DFT results

GaYO3 in R3c, No. 161 by DFT-PBEsol -> bulk modulus K 146 GPa
β-tin nitride(0001) slab, slab thickness = 3.4 Å by DFT-PBE -> ionization potential 5.95 eV; vs lab value: Sn3N4 (Fd-3m): ionisation energy = 5.9 eV (film)
Mn3Sn in P63/mmc, (0001) surface, 6.5 Å film by DFT-PBE -> work function Φ 4.27 eV
GeSi2N4 in Imma, No. 74, point defect O_{N} (next to 1 Ge and 3 Si), sublattice concentration 1/16 by DFT-PBEsol -> lattice constant a 5.613 angstrom, b 5.612 angstrom, unit-cell parameter c 7.942 angstrom, avg. dopant–NN distance (4 neighbors) 2.016 angstrom, ΔV/V (per-atom volumes) 1.000 %